Simulation summary

Experimentally, K2Hg(CN)4 (Fd-3m) has a volume of 23.61 Å³/atom (diffraction).
Q: What does vdW-DF2 give for potassium mercuricyanide (K2Hg(CN)4) (Fd-3m, cubic)?
A: The V/N is 25.0 Å³ per atom.

Q: What does DFT (PBE) give for D022 titanium trialuminide?
A: The V/N is 15.9 Å³ per atom.

Experimentally, HoVO4 (I41/amd) has a volume of 12.98 Å³/atom (diffraction).
Q: What does vdW-DF3-opt2 give for HoVO4 (I41/amd)?
A: The V/N is 13.2 Å³ per atom.

Experimentally, YAu (Pm-3m) has a volume of 22.54 Å³/atom (diffraction).
Q: What does vdW-DF2 give for B2 YAu (Pm-3m)?
A: The V/N is 25.2 Å³ per atom.

In experiments on Co3V (P6/mmm), the volume is 11.21 Å³/atom (diffraction).
Task: estimate the OFR2 result for Co3V (P63/mmc, hexagonal).
Answer: V/N 10.4 Å³ per atom

Task: estimate the revPBE result for Ti10SrBa9O30 (P4, tetragonal).
Answer: V/N 13.8 Å³ per atom

In the lab, ZnSb (Pbca) shows a volume of 24.41 Å³/atom (diffraction).
Q: What does HSE06+D3 give for orthorhombic zinc monoantimonide (Pbca, orthorhombic)?
A: The V/N is 23.3 Å³ per atom.

In the lab, CsSbS2 (P21/c) shows a volume of 32.64 Å³/atom (diffraction).
Task: estimate the DFT (PBE) result for CsSbS2 (P21/c, monoclinic).
Answer: V/N 34.8 Å³ per atom

Measurements on TlGaSe2 (C2/c) find a volume of 28.00 Å³/atom (diffraction).
Q: What does DFT (PBEsol) give for monoclinic thallium gallium selenide (C2/c, monoclinic)?
A: The V/N is 27.5 Å³ per atom.

Q: What does BEEF-vdW give for LuNiSi3 (Cmmm)?
A: The V/N is 15.9 Å³ per atom.

As measured, ZnS (P63mc) has a volume of 19.81 Å³/atom (diffraction).
Q: What does HSE06 hybrid DFT give for 2H-zinc monosulfide?
A: The V/N is 20.0 Å³ per atom.

In experiments on CuTlSe2 (I-42d), the volume is 24.81 Å³/atom (diffraction).
Task: estimate the PBE+D3 result for chalcopyrite CuTlSe2.
Answer: V/N 25.6 Å³ per atom

In experiments on Os2La (Fd-3m), the volume is 19.29 Å³/atom (diffraction).
Task: estimate the r²SCANh result for Os2La (P63/mmc, hexagonal).
Answer: V/N 19.1 Å³ per atom

Experiment gives TeCl4 (C2/c) a volume of 30.23 Å³/atom (diffraction).
Task: estimate the B3LYP result for TeCl4 (C2/c) (remark: it relaxed far from the starting structure).
Answer: V/N 103.5 Å³ per atom

As measured, ZrN (Fm-3m) has a volume of 11.99 Å³/atom (diffraction).
Q: What does BEEF-vdW give for rock-salt ZrN (Fm-3m)?
A: The V/N is 12.2 Å³ per atom.

Experiment gives AlI3 (P21/c) a volume of 41.17 Å³/atom (diffraction).
Task: estimate the DFT (PBEsol) result for aluminium triiodide (AlI3) (P21/c, monoclinic).
Answer: V/N 41.9 Å³ per atom

As measured, RbBr (Fm-3m) has a volume of 40.65 Å³/atom (diffraction).
Q: What does r²SCANh give for rock-salt RbBr (Fm-3m)?
A: The V/N is 41.5 Å³ per atom.

Q: What does PBE0 give for LaAgSb2 (P4/nmm)?
A: The V/N is 26.6 Å³ per atom.

Experiment gives VCuRb2S4 (Fddd) a volume of 26.55 Å³/atom (293 K, diffraction).
Task: estimate the revTPSS result for VCuRb2S4 (Fddd, orthorhombic).
Answer: V/N 27.2 Å³ per atom

Q: What does r²SCAN+D4 give for monoclinic lithium zirconium oxide (C2/c, monoclinic)?
A: The V/N is 10.0 Å³ per atom.

When TiF3 (R-3c) is measured, the volume is 14.53 Å³/atom (diffraction).
Q: What does vdW-DF-cx give for rhombohedral TiF3 (R-3c)?
A: The V/N is 15.0 Å³ per atom.

When PbFeO(BO3) (Pnma) is measured, the volume is 12.39 Å³/atom (293 K, diffraction).
Task: estimate the r²SCAN+U result for PbFeO(BO3) (Pnma).
Answer: V/N 12.7 Å³ per atom

Experiment gives BiI3 (R-3) a volume of 42.23 Å³/atom (diffraction).
Q: What does DFT (PBE) give for rhombohedral BiI3 (R-3)?
A: The V/N is 51.8 Å³ per atom.

Experimentally, Rb4GeP4S12 (C2/c) has a volume of 27.35 Å³/atom (293 K, diffraction).
Q: What does DFT (PBE) give for Rb4GeP4S12 (C2/c, monoclinic)?
A: The V/N is 30.7 Å³ per atom.